Computed values

formula & space group & experiment & method & remark & energy of formation [eV per atom] \\
\hline
SnGeSe2 & P4/mmm & - & r2SCAN & - & -0.24 \\
anti-K2NiF4-type Ca₄Sb₂O & - & - & MACE-MPA-0 (machine-learned potential) & - & -1.67 \\
InOsBa₂O₆ & Fm3̄m, cubic & - & PBEsol & not the ground state & -2.02 \\
VTaCN & P6̄, hexagonal & - & PET-OMat-S (machine-learned potential) & - & -0.58 \\
CaAsO3 & Fm-3m & - & SevenNet-l3i5 (machine-learned potential) & - & -1.81 \\
VHfSe₄ & C2/m, monoclinic & - & optB86b-vdW & doubtful: it includes the strain energy of another functional's geometry & -0.97 \\
RuVSi & F4̄3m, cubic & - & LDA & - & -0.22 \\
AuAgSb & P4/nmm & - & vdW-DF2 & doubtful: it includes the strain energy of another functional's geometry & 0.34 \\
Ni₂MnCo₂W₅ & P4/mmm, tetragonal & - & PBEsol & - & 0.21 \\
B2 AlRu & Pm-3m & formation enthalpy = -109 kJ/mol (calorimetry) & rev-vdW-DF2 & - & -0.63 \\
Mn₃VO₈ & Pmmm, orthorhombic & - & LDA & doubtful: it includes the strain energy of another functional's geometry & -2.33 \\
TaScMg₂O₆ & Pmm2, orthorhombic & - & MACE-MPA-0 (machine-learned potential) & - & -2.85 \\
ZnPtNa₂ & P4/mmm, tetragonal & - & SevenNet-l3i5 (machine-learned potential) & - & -0.04 \\
InSb & Immm, orthorhombic & InSb (cubic, F-43m): formation enthalpy = -30.5 kJ/mol, or -0.158 eV/atom (298 K) & PBEsol & - & -0.02 \\
Zn₂MgO₃ & C222₁, orthorhombic & - & SevenNet-0 (machine-learned potential) & - & -1.86 \\
ordered Sr₀.₅Ca₁.₅ZnP₂ & Amm2, orthorhombic & - & PET-MAD-S 1.6 (machine-learned potential) & - & -1.02 \\